r2SCAN meta-GGA gives Pt4Cu3 [R3, rhombohedral] a lowest ω_opt(Γ) (< 0 if imaginary) of 89.80 1/cm. r2SCAN+rVV10 gives BaSrBiTaO6 [Cm, monoclinic] an E_f of -2.82 eV atom⁻¹. HSE06 hybrid DFT gives chalcopyrite ZnGeAs2 (ε_[100] = -1%, uniaxial) a theoretical minimum vertical band gap of 1.021 eV, a ΔE vs. the undeformed cell of 0.558 meV/atom and a uniaxial stress σ (positive in tension) of -0.779 GPa. In experiments on unstrained ZnGeAs2 (I-42d), the band gap is 1.15 eV. TASK predicts that InB3N4 [P-43m, cubic] (-1% (111) biaxial strain) has a theoretical energy band gap of 4.40 eV.